Calculated properties

Within DFT-LDA, LuTaO4 [P-4m2] is found to have a mean atomic volume of 10.6 Å3/atom. When LuTaO4 (P2/c) is measured, the volume is 11.92 Å³/atom (diffraction).
Within DFT-LDA, InAlN2 [P3m1] is found to have a mean atomic volume of 12.6 Å3/atom.
orthorhombic AlPS4 [I222, no. 23] (+2.4% biaxial strain in the (001) plane) was studied in MACE-MPA-0+D3(BJ) (machine-learned potential) (remark: doubtful: it relaxed to a cell whose proportions differ from the given one's by over 8%), where its mean atomic volume equals 24.6 Å3/atom. When unstrained AlPS4 (P222) is measured, the volume is 23.99 Å³/atom (diffraction).
Zr2TiVC4 [Pmmm] was studied in SevenNet-l3i5 (machine-learned potential), where its mean atomic volume equals 11.5 Å3/atom.
Within MACE-MPA-0 (machine-learned potential), MgCu2-type ScAl2 is found to have a mean atomic volume of 18.3 Å3/atom.
Within optB88-vdW, cubic PtSTe [F-43m, no. 216] is found to have a mean atomic volume of 25.7 Å3/atom.
orthorhombic Hf2ZrTiO8 [Cmm2, no. 35] was studied in PET-MAD-S 1.6 (machine-learned potential), where its mean atomic volume equals 12.1 Å3/atom.
Within AM05, Sr2SnTiO6 [Fm-3m] is found to have a mean atomic volume of 12.8 Å3/atom.
cubic K2AuMnF6 [Fm-3m, no. 225] was studied in DFT (PBEsol), where its mean atomic volume equals 15.8 Å3/atom.
Within DFT (PBEsol), cubic ScNiZn2 [Fm-3m, no. 225] is found to have a mean atomic volume of 14.2 Å3/atom.
LaNi2Ge2 [I4/mmm] was studied in DFT (PBE), where its mean atomic volume equals 17.9 Å3/atom.
Within DFT-LDA, tetragonal PbSnF2Cl2 [P4mm, no. 99] is found to have a mean atomic volume of 18.6 Å3/atom.